Computed values

We ran the Hubbard-I limit (on PBEsol, with multiplets scaled to measurement) on LiSmS2 in R-3m and found that its f-ion oxidation state (Hubbard-I) is 3 and its Hubbard-I charge-transfer energy ΔCT (filled bands → f shell) is 2.7 eV.
We ran r²SCAN on ScB2C2 in Pmc2_1 and found that its mean atomic volume is 9.8 Å^3/atom.
When AgCd(NO2)3 in R3 is calculated with G0W0 from r²SCAN, the smallest direct quasiparticle gap from G0W0 on top of r2SCAN is 4.83 eV and the offset of the smallest direct gap above the band gap in G0W0 starting from r2SCAN is 0.02 eV.
When Th3IrPt2Ga3 in P-62m is calculated with r²SCAN, the D_calc is 13.03 g/cm^3, the decomposition energy (negative if stable) is -6 meV/atom, the cohesion energy is 6.07 eV/atom and the DOS(EF) is 0.59 per eV per atom.